In2Ga2NSb3 (space group R-3m)
functional: DFT-HSE06
remark: doubtful
density of states within about 0.2 eV of the Fermi energy: 0.397 states/eV per atom

hexagonal V4InAlC2 (space group P-6m2, #187)
functional: SOGGA
volume: 12.3 Å^3/atom

rhombohedral Cd7ZnSeTe7 (space group R3m, #160), (0001)-plane biaxial strain: +2%
functional: DFT-r2SCAN
energy difference ΔE with respect to the unstrained lattice: 5.669 meV per atom
mean in-plane stress σ∥ (positive = tensile): 1.438 GPa

tetragonal MnCu7 (space group I4/mmm, #139), same cell size and shape as MnPt7
functional: DFT-PBEsol
magnetization M: 0.00 μB per atom

cubic CrRuFeGa (space group F-43m, #216)
functional: PET-OMat-S (machine-learned potential)
volume: 12.5 Å^3/atom

tetragonal UPd2Si2 (space group I4/mmm, #139)
functional: DFT-PBEsol
volume: 16.4 Å^3/atom
experiment: volume 17.67 Å³/atom (diffraction)

cubic CsRbCu2H4 (space group F-43m, #216)
functional: HSE06+BSE
real part of the complex refractive index at 589 nm with excitonic effects: 2.394

Cu3Au-type PdCu3
functional: DFT-HSE06
Hill shear modulus: 41.36 GPa
aggregate Young's modulus Y (VRH): 113.0 GPa
elastic stiffness coefficient c11: 163.9 GPa
elastic stiffness coefficient c12: 128.3 GPa
elastic stiffness coefficient c44: 71.99 GPa
Voigt-Reuss-Hill Poisson ratio ν_VRH: 0.366

monoclinic Ni7Ag4 (space group C2/m, #12)
functional: SevenNet-l3i5 (machine-learned potential)
E_f: 0.19 eV/atom

1T-PtS2, sheared by +2.25% between the [11-20] and [0001] axes
functional: r2SCAN+D3(BJ)
remark: doubtful
electron effective mass: 0.30 m_e

PbZn4Te5 (space group R-3m), at 3 GPa
functional: DFT-r2SCAN
volumetric strain: -4.685 %

CoCuAl2 (space group I4/mmm), -1% uniaxial strain along [110]
functional: TM
density of states within about 0.2 eV of the Fermi energy: 0.483 states/eV per atom